Calculated properties

Crystal; Symmetry; Case; experiment; Method; Remark; Result
cubic CdF₂; -; -; volume 13.03 Å³/atom (diffraction); PET-MAD-S 1.6 (machine-learned potential); -; volume 13 Å³ per atom
MnO; Pmc21; -; MnO (phase not stated): ordered moment 4.58 μB (for Mn, type-II antiferromagnetic phase); r²SCAN0; -; largest spin moment on one atom 4.463 μB
monoclinic MnCdS₂; Cm, monoclinic; +2.4% uniaxial deformation along [100], cell otherwise fixed; -; PBEsol; -; "mean distance to the nearest neighbour 2.438 Å; shortest distance from Cd to its first shell of neighbours 2.541 Å; longest distance from Cd to its first shell of neighbours 2.560 Å"
tetragonal CdTi₂Si; I4/mmm, tetragonal; -; -; r²SCAN; -; energy of formation -0.3 eV per atom
orthorhombic Ti₃HfO₈; Immm, orthorhombic; uniaxial [010] strain of +2%; -; PBE; -; "lattice constant a 6.645 Å; lattice constant b 6.809 Å; lattice constant c 12.08 Å; density 5.468 g/cm³; mean distance to the nearest neighbour 1.969 Å; shortest distance from Hf to its first shell of neighbours 2.069 Å"
hexagonal NiSb; P6₃/mmc, hexagonal; lattice parameters set to PdSb values; -; PBEsol; -; net moment 0.0 μB per atom
monoclinic Pt₂SSe₃; P2/m, monoclinic; -; -; LDA; -; volume 19 Å³ per atom
monoclinic AlGaSb₂; Cm, monoclinic; -; -; PET-OMAD-S (machine-learned potential); -; "shear modulus (Hill average) 26.45 GPa; Young's modulus (Hill average) 68.68 GPa; Poisson's ratio (Hill average) 0.298; longitudinal speed of sound in a polycrystal 3.857 km/s; transverse speed of sound in a polycrystal 2.068 km/s; elastic Debye temperature 242.4 K"
cuprite-type Ag₂O; -; -; -; PBEsol; doubtful: the cell is unstable against strain in DFT; "elastic constant C11 88.76 GPa; elastic constant C12 86.84 GPa; elastic constant C44 -2.27 GPa"
wurtzite AlSb; P63mc; at 0.5 GPa; AlSb (F-43m) at ambient pressure: smallest direct gap 2.22 eV (300 K); GW (G0W0@PBE); -; theoretical smallest direct gap 1.595 eV
rhombohedral VRuO₃; R3c, rhombohedral; -; -; PBE; not the ground state; volume 10 Å³ per atom
gamma-Y₂Si₂O₇; -; (001) biaxial strain, ε = -0.75%; unstrained Y2Si2O7 (γ, P21/c): density 4.04 g/cm³ (theoretical (X-ray) density); PBEsol; -; "lattice constant a 4.672 Å; lattice constant b 10.74 Å; lattice constant c 5.615 Å; density 4.103 g/cm³; mean distance to the nearest neighbour 1.742 Å; shortest distance from O to its first shell of neighbours 1.629 Å"
rhombohedral RuTiO₃; R3c, rhombohedral; -3% (0001) biaxial strain, out-of-plane dimension fixed; -; r²SCAN; -; "mean distance to the nearest neighbour 1.936 Å; shortest distance from O to its first shell of neighbours 1.919 Å; longest distance from O to its first shell of neighbours 2.065 Å"
trigonal SnSi₇C₈; P3m1, trigonal; -; -; PBE; -; energy of formation -0.1 eV per atom
tetragonal Zr₂PbSnO₆; P4/mmm, tetragonal; -; -; PBE; without LO-TO splitting; top optical phonon 726 cm⁻¹
trigonal ZnCdSSe; P3m1, trigonal; (0001) biaxial strain, ε = +1.5%; -; r²SCAN; -; volume 24 Å³ per atom